Formula; Space group; System; Functional; Remark; Volume per atom [Å3/atom]; lab value
PtPdSi; F-43m; +1.5% biaxial strain in the (001) plane; BLYP; -; 16.8; -
trigonal Mg2CdCo3O6; P3m1, No. 156; -; GGA-PBE; -; 10.2; -
cubic La2RuTiO6; Fm-3m, No. 225; -; DFT-LDA; -; 11.7; -
orthorhombic NaCuH2S2; Pccm, No. 49; under biaxial strain of -0.5% in the (010) plane; PET-OMat-S+D3(BJ) (machine-learned potential); doubtful: it relaxed to a cell whose proportions differ from the given one's by over 8%; 15.1; -
orthorhombic Pd3Nb2S8; Pbam, No. 55; -; r2SCAN meta-GGA; -; 20.8; -
wurtzite zinc monoselenide; -; -; r2SCAN meta-GGA; -; 22.6; volume = 22.39 Å³/atom (diffraction)
tetragonal As2Te; P4/nmm, No. 129; -; DFT-LDA; -; 24.3; -
tetragonal GeSc2Se2Te2; I-4m2, No. 119; under biaxial strain of +2% in the (001) plane; GGA-PBEsol; -; 25.9; -
monoclinic ZrTa2W3C6; Cm, No. 8; uniaxially strained by +0.8% along [010]; PET-OMat-S (machine-learned potential); -; 11.2; -
orthorhombic Cu2CoSnS4 (copper cobalt tin sulphide); Fmm2, No. 42; uniaxially strained by +2% along [010]; GGA-PBEsol; -; 18.8; unstrained Cu2CoSnS4 (I-42m): volume = 19.63 Å³/atom (diffraction)
hexagonal Ta2VN3; P-6, No. 174; -; PW91; -; 10.9; -
monoclinic TiSiN2O; Cc, No. 9; -; SevenNet-0 (machine-learned potential); -; 14.5; -
hexagonal ScFe5; P6/mmm, No. 191; -; SevenNet-l3i5 (machine-learned potential); -; 13.3; -
orthorhombic SnSi3Ge4; Pmm2, No. 25; under biaxial strain of -1% in the (001) plane; PET-OMat-S (machine-learned potential); -; 23.4; -
MgZnO2; I-42d; -; PW91; -; 12.2; -
trigonal ScAlN2; P3m1, No. 156; -; GGA-PBE; -; 12.5; -